First-principles data

PBEsol predicts that VS [Pnma] has a lattice constant a of 5.770 Å, a lattice constant b of 3.150 Å, a lattice constant c of 5.717 Å, a density of 5.306 g/cm³, a mean distance to the nearest neighbour of 2.304 Å and a shortest distance from S to its first shell of neighbours of 2.304 Å. Measurements on it find a = 5.854, b = 3.31, c = 5.825 Å (diffraction, on the paper's own axes). Measurements on VS (phase not stated) find a density of 4.89 g/cm³ (specific gravity).
r2SCAN gives Ta<sub>3</sub>Mo<sub>5</sub> [Cmmm] a lattice constant a of 6.403 Å, a lattice constant b of 9.057 Å, a lattice constant c of 4.521 Å, a density of 12.95 g/cm³ and a mean distance to the nearest neighbour of 2.766 Å.
HSE06+D3 predicts that AsSeCl [P3m1] has a lattice constant a of 3.696 Å, a lattice constant c of 6.154 Å, a density of 4.318 g/cm³, a mean distance to the nearest neighbour of 2.612 Å, a shortest distance from Se to its first shell of neighbours of 2.571 Å and a longest distance from Se to its first shell of neighbours of 2.571 Å.
r2SCAN gives Zn<sub>4</sub>SnSiO<sub>8</sub> [I-4] a lattice constant a of 7.147 Å, a lattice constant c of 6.761 Å, a density of 5.157 g/cm³ and a mean distance to the nearest neighbour of 1.833 Å.
r2SCAN gives YCuS<sub>2</sub> [P2/m] a lattice constant a of 6.159 Å, a lattice constant b of 3.906 Å, a lattice constant c of 6.793 Å, a density of 4.402 g/cm³, a mean distance to the nearest neighbour of 2.423 Å and a β of the conventional cell of 90.41 °.
r2SCAN predicts that zincblende MgSe [F-43m] (at 1 gigapascals) has a lattice constant a of 5.901 Å, a density of 3.338 g/cm³, a mean distance to the nearest neighbour of 2.555 Å, a shortest distance from Mg to its first shell of neighbours of 2.555 Å, a longest distance from Mg to its first shell of neighbours of 2.555 Å and a change in volume of -1.889 %. When MgSe (rock salt, Fm-3m) at ambient pressure is measured, the density is 4.21 g/cm³.
HSE06 predicts that InAl<sub>3</sub>Sb<sub>2</sub>P<sub>2</sub> [P3m1] (under uniaxial strain of +0.5% in the [1-100] direction) has a lattice constant a of 4.193 Å, a lattice constant c of 13.75 Å, a density of 3.989 g/cm³, a mean distance to the nearest neighbour of 2.476 Å, a shortest distance from Al to its first shell of neighbours of 2.372 Å and a longest distance from Al to its first shell of neighbours of 2.666 Å.
r2SCAN predicts that WGe<sub>5</sub>C<sub>6</sub> [C222] (at 3 gigapascals) has a lattice constant a of 4.578 Å, a lattice constant b of 13.91 Å, a lattice constant c of 4.591 Å, a density of 7.034 g/cm³, a mean distance to the nearest neighbour of 1.988 Å and a shortest distance from Ge to its first shell of neighbours of 1.979 Å.
r²SCAN+D3(BJ) gives ZrS2 [R-3m] (+1% biaxial strain in the (0001) plane) a lattice constant a of 3.710 Å, a lattice constant c of 35.20 Å, a density of 3.690 g/cm³, a mean distance to the nearest neighbour of 2.571 Å, a shortest distance from Zr to its first shell of neighbours of 2.570 Å and a longest distance from Zr to its first shell of neighbours of 2.571 Å. Experimentally, unstrained ZrS2 (hexagonal, P-3m1) has a density of 3.82 g/cm³ (theoretical density).
rVV10 gives HSbS<sub>2</sub> [C2/m] a lattice constant a of 14.62 Å, a lattice constant b of 3.997 Å, a lattice constant c of 5.966 Å, a density of 3.585 g/cm³, a mean distance to the nearest neighbour of 1.911 Å and a β of the conventional cell of 96.71 °.
r2SCAN predicts that V<sub>5</sub>Cr [P4/mmm] has a lattice constant a of 2.945 Å, a lattice constant c of 8.923 Å, a density of 6.583 g/cm³ and a mean distance to the nearest neighbour of 2.538 Å.
r2SCAN gives Ga<sub>2</sub>AlAs<sub>3</sub> [P3m1] (at 1 gigapascals) a lattice constant a of 3.993 Å, a lattice constant c of 9.777 Å, a density of 4.812 g/cm³, a mean distance to the nearest neighbour of 2.443 Å, a shortest distance from As to its first shell of neighbours of 2.441 Å and a longest distance from As to its first shell of neighbours of 2.449 Å.
r2SCAN gives AuSbAs [P3m1] a lattice constant a of 3.944 Å, a lattice constant c of 4.904 Å, a density of 9.894 g/cm³ and a mean distance to the nearest neighbour of 2.758 Å.
r2SCAN gives Sr<sub>2</sub>Mg<sub>2</sub>SiGe [P4mm] a lattice constant a of 4.544 Å, a lattice constant c of 7.553 Å, a density of 3.456 g/cm³, a mean distance to the nearest neighbour of 2.979 Å, a shortest distance from Sr to its first shell of neighbours of 3.325 Å and a longest distance from Sr to its first shell of neighbours of 3.437 Å.
rVV10 gives Hf<sub>3</sub>S<sub>4</sub>Te<sub>2</sub> [P-3m1] a lattice constant a of 3.769 Å, a lattice constant c of 18.63 Å, a density of 6.658 g/cm³ and a mean distance to the nearest neighbour of 2.647 Å.
PBEsol gives Fe<sub>2</sub>Ni [C2/m] a lattice constant a of 4.011 Å, a lattice constant b of 4.009 Å, a lattice constant c of 4.606 Å, a density of 8.484 g/cm³, a mean distance to the nearest neighbour of 2.428 Å and a mean distance from Ni to its 8 nearest neighbours of 2.442 Å.
r2SCAN predicts that PtAu<sub>2</sub>In [I-4m2] has a lattice constant a of 4.079 Å, a lattice constant c of 8.412 Å, a density of 16.70 g/cm³ and a mean distance to the nearest neighbour of 2.885 Å.
r2SCAN predicts that Pt2Cu2AsPS4 [Cm] (at 12 GPa) has a lattice constant a of 15.32 Å, a lattice constant b of 3.627 Å, a lattice constant c of 5.666 Å, a density of 7.928 g/cm³, a mean distance to the nearest neighbour of 2.197 Å and a shortest distance from Cu to its first shell of neighbours of 2.164 Å.
r2SCAN gives VW2CN2 [C2] a lattice constant a of 6.241 Å, a lattice constant b of 4.927 Å, a lattice constant c of 3.967 Å, a density of 13.06 g/cm³, a mean distance to the nearest neighbour of 2.134 Å and a β of the conventional cell of 107.0 °.
PBEsol gives SrMnGe [P4/nmm] (under uniaxial strain of +2% in the [001] direction) a lattice constant a of 3.959 Å, a lattice constant c of 9.218 Å, a density of 4.947 g/cm³, a mean distance to the nearest neighbour of 2.663 Å, a shortest distance from Ge to its first shell of neighbours of 2.419 Å and a longest distance from Ge to its first shell of neighbours of 2.419 Å. In experiments on unstrained SrMnGe (P4/nmm), a = 4.4, c = 7.52 Å (diffraction).
r2SCAN gives hcp Sc [P6<sub>3</sub>/mmc] a lattice constant a of 3.332 Å, a lattice constant c of 5.197 Å, a density of 2.988 g/cm³, a mean distance to the nearest neighbour of 3.233 Å and a mean distance from Sc to its 12 nearest neighbours of 3.282 Å. In the lab, Sc (P63/mmc) shows a = 3.308, c = 5.267 Å (close-packed hexagonal) and a density of 2.989 g/cm³ (hexagonal close packed, 298 K).
r²SCAN+D3(BJ) gives As<sub>5</sub>P<sub>3</sub> [P3m1] (under uniaxial strain of +2% in the [11-20] direction) a lattice constant a of 6.958 Å, a lattice constant c of 4.415 Å, a density of 4.144 g/cm³, a mean distance to the nearest neighbour of 2.382 Å, a shortest distance from As to its first shell of neighbours of 2.362 Å and a longest distance from As to its first shell of neighbours of 2.483 Å.
r2SCAN gives NbTi<sub>5</sub>C<sub>6</sub> [P-3m1] (under uniaxial strain of -1.5% in the [0001] direction) a lattice constant a of 3.093 Å, a lattice constant c of 14.84 Å, a density of 5.461 g/cm³, a mean distance to the nearest neighbour of 2.164 Å, a shortest distance from C to its first shell of neighbours of 2.152 Å and a longest distance from C to its first shell of neighbours of 2.200 Å.
r2SCAN gives NbNi<sub>5</sub> [F-43m] a lattice constant a of 6.529 Å, a density of 9.221 g/cm³, a mean distance to the nearest neighbour of 2.434 Å, a shortest distance from Nb to its first shell of neighbours of 2.708 Å and a longest distance from Nb to its first shell of neighbours of 2.827 Å.